First-principles data

[r2SCANh] wolframite-type MgWO4 [P2/c]: calculated band gap = 4.70 eV; vs experimental value: band gap 4.06 eV (wolframite, monoclinic)
[PBEsol] Co2Ga2SnGe [R3m]: shear modulus = 41 GPa, Young's modulus = 110 GPa
[r2SCAN] Ni5Pt3 (114) [Immm]: adsorption energy of F by r2SCAN = -0.50 eV
[PBEsol] YCoGa [Pnma]: formation energy = -0.53 eV/atom
[r2SCAN] Ca12Te4O25 [P1]: volume = 13.9 Å³/atom
[RPBE] MnFe5Ge3 (0001) [P-31m]: adsorption energy of N by RPBE = 0.06 eV
[PET-MAD, by classical dynamics at 300 K] lutetium carbodiimide [C2/m], temperature: 1600: linear thermal expansion at 300 K in dynamics under a universal potential = 2.4 10⁻⁶/K
[r2SCAN+rVV10] MoTe2OF5 [P-1]: density = 4.52 g/cm³, energy above competing phases = 48 meV/atom, cohesive energy = 4.07 eV/atom
[HSE06+D3] Ba2Sr2Cu2MgScO5TeSeF [Pmma]: volume = 16.5 Å³/atom
[r2SCAN] W5TcAs12 [P-1]: shear modulus = 85 GPa, Young's modulus = 214 GPa
[r2SCAN] Li2Fe3Ir8Al3 [Pm-3m]: bulk modulus = 233 GPa
[the study of a defect (r2SCAN, against HSE06's band edges, with one trapped carrier's self-interaction removed)] RbZn3GaS5 [C2], P on S's site: peak energy of the acceptor's emission = 1.63 eV, defect's formation energy in mid-gap, under the growth that favours it = 1.10 eV